With DFT-r2SCAN, we obtain for intermetallic Fe₄Pt₃ (space group I4/mmm) a net magnetization of 1.89 μB per atom.
With DFT-r2SCAN, we obtain for B1 InP a V/N of 20.7 Å³ per atom. In the lab, InP (F-43m) shows a volume of 25.41 Å³/atom (diffraction).
With DFT-r2SCAN, we obtain for ordered Cd₀.₆₂₅Hg₀.₃₇₅S (space group P3m1) (-1.6% biaxial strain in the (11-20) plane) a lattice strain Δd/d_0 of the (112̄0) planes of 1.926 %.
Calculations on W2VSnS8 (space group Imm2) (-2.25% biaxial strain in the (010) plane) with HSE06+D3(BJ) (remark: doubtful: the cells may be in different spin or electronic states, so their differences needn't come from the stated change) yield an average DOS within approximately ±0.4 eV of the Fermi level of 0.148 states/eV per atom, a spin polarization ratio near the Fermi energy of 21.41 % and a maximum spin magnetic moment on a single atom of 1.399 Bohr magnetons.
With DFT-r2SCAN, we obtain for V8W (space group I4/mmm) an average DOS within approximately ±0.2 eV of the Fermi level of 1.459 states/eV per atom, a shear modulus (VRH average) of 45.40 GPa, an E_VRH of 126.9 GPa, an elastic stiffness constant C11 of 308.9 GPa, an elastic stiffness constant C12 of 160.7 GPa and an elastic stiffness constant C13 of 150.3 GPa.
Calculations on intermetallic Sc₂PdZn (space group Fm3̄m) with DFT-r2SCAN yield an average DOS within approximately ±0.2 eV of the Fermi level of 0.591 states/eV per atom, an avg. Fermi velocity v_F of 5.357 10⁵ m/s, a shear modulus (VRH average) of 41.71 GPa, an E_VRH of 110.0 GPa, an elastic stiffness constant C11 of 141.7 GPa and an elastic stiffness constant C12 of 80.59 GPa.
Calculations on strontium vanadium niobium oxide (Sr₂VNbO₆) (space group C2/m) (spins alternating (010) planes) with DFT-HSE06 (remark: doubtful) yield a maximum spin magnetic moment on a single atom of 1.486 Bohr magnetons.
With DFT-PBEsol, we obtain for K₂GeI₄ (space group I4/mmm) an elastic stiffness constant C33 of 28.71 GPa, an elastic stiffness constant C44 of 3.00 GPa, a Poisson's ratio ν_H in the Hill approximation of 0.315, an isotropic aggregate V_P of 2.531 km/s, a S-wave velocity of the polycrystalline material of 1.317 km/s and a θ_D from the mean sound velocity of 126.6 K.
With DFT-HSE06, we obtain for ordered Ba₀.₂₅Ca₀.₇₅S (space group P4/mmm) a calculated lowest direct bandgap of 3.112 eV.
Calculations on intermetallic Co₂PtPd₈ (space group C2/m) (on the lattice of Co2PtNi8) with DFT-PBEsol yield a net magnetization of 0.51 μB per atom.
With DFT-PBEsol, we obtain for ordered AgBSTe₀.₅Se₀.₅ (space group C2) (remark: without LO-TO splitting) an ω_max(Γ) of 670 cm⁻¹.
With rev-vdW-DF2, we obtain for 1T-HfTe₂ (space group P3̄m1) (-0.8% uniaxial strain along [11-20]) an average DOS within approximately ±0.2 eV of the Fermi level of 0.296 states/eV per atom, an avg. Fermi velocity v_F of 4.706 10⁵ m/s, an E_strain of 0.437 meV atom⁻¹ and a uniaxial stress σ (positive in tension) of -0.545 GPa.
With HSEsol, we obtain for Ga2SiSe (space group Pmm2) a calculated energy band gap of 0.90 eV.
With DFT-r2SCAN, we obtain for intermetallic RuCoNi (space group P3m1) a net magnetization of 0.91 μB per atom.
Calculations on C5FeO5 (space group C2/c) (at 0.5 GPa) with PET-OMat-S+D3(BJ) (machine-learned potential) yield a V/N of 14.9 Å³ per atom. As measured, C5FeO5 (C2/c) at ambient pressure has a volume of 16.01 Å³/atom (diffraction).
Calculations on graphite (C) (space group P6₃/mmc) (+1.5% shear strain between [11-20] and [0001]) with GFN1-xTB (tight binding) yield an E_strain of 0.005 meV atom⁻¹ and a σ_shear of 0.018 GPa.
With DFT-PBEsol, we obtain for fcc Co (-3% uniaxial strain along [001], other dimensions held) (remark: doubtful) an E_strain of 9.786 meV atom⁻¹.
With rev-vdW-DF2, we obtain for AlSCl (space group P2₁/m) a shear modulus (VRH average) of 10.03 GPa, an E_VRH of 24.98 GPa and a Poisson's ratio ν_H in the Hill approximation of 0.245.
With DFT-r2SCAN, we obtain for ordered Hf₀.₅Ti₀.₅Fe₂ (space group P3̄m1) (remark: doubtful: two programs disagree under PBEsol) a net magnetization of 1.19 μB per atom.
With DFT-r2SCAN, we obtain for Ba2In7Sn (space group P-4m2) (-0.5% uniaxial strain along [110]) (remark: doubtful) an average DOS within approximately ±0.2 eV of the Fermi level of 0.259 states/eV per atom.
With PET-OMat-S (machine-learned potential), we obtain for intermetallic MnNiZn₆ (space group I4/mmm) (remark: doubtful) a bulk modulus B of 94 GPa.
With DFT (LDA), we obtain for CB4Cl6O (space group R3m) (at 1.5 GPa) (remark: doubtful) a m_h* (harmonic average over directions) of 5.657 m_0.
With r2SCAN+D3(BJ), we obtain for C4H8N10O8 (space group P-1) (+1.6% biaxial strain in the (010) plane, other dimensions held) (remark: doubtful) a conduction-band effective mass of 4.85 m_0.
With DFT-r2SCAN, we obtain for potassium sodium samarium chloride (K₂NaSmCl₆) (space group Fm3̄m) an average DOS within approximately ±0.2 eV of the Fermi level of 0.831 states/eV per atom, a spin polarization ratio near the Fermi energy of 100 % and a maximum spin magnetic moment on a single atom of 4.972 Bohr magnetons.
Calculations on SnVS₂Se₂ (space group P6̄m2) with rVV10 yield a V/N of 22.0 Å³ per atom.
With N12, we obtain for Fe2PdNi5 (space group Pbam) (-1% biaxial strain in the (001) plane) an average DOS within approximately ±0.4 eV of the Fermi level of 0.989 states/eV per atom, a spin polarization ratio near the Fermi energy of -66.81 % and a maximum spin magnetic moment on a single atom of 2.798 Bohr magnetons.
Calculations on intermetallic ZrMnPd₆ (space group P4/mmm) (on the lattice of TaMnPd6) with DFT-PBEsol yield a net magnetization of 0.52 μB per atom.
Calculations on Hg₆S₄SeTe (space group P3m1) (-3% uniaxial strain along [11-20]) with PET-OMat-S (machine-learned potential) yield a V/N of 28.9 Å³ per atom.
Calculations on Ge₂Cu₃ZnO₆ (space group P4mm) with rev-vdW-DF2 (remark: doubtful) yield a maximum spin magnetic moment on a single atom of 0.159 Bohr magnetons.
With BEEF-vdW, we obtain for B11 TiAu (space group P4/nmm) (-1% biaxial strain in the (001) plane) a V/N of 17.3 Å³ per atom. As measured, unstrained TiAu (Pm-3m) has a volume of 17.23 Å³/atom (diffraction).
Calculations on UAs (space group Fm-3m) with DFT-HSE06 (remark: doubtful) yield a V/N of 26.7 Å³ per atom. When it is measured, the volume is 23.96 Å³/atom (diffraction).
With DFT-r2SCAN, we obtain for Si3Ge6C (space group R3m) (remark: doubtful: it includes the strain energy of another functional's geometry) a heat of formation of 0.24 eV/atom.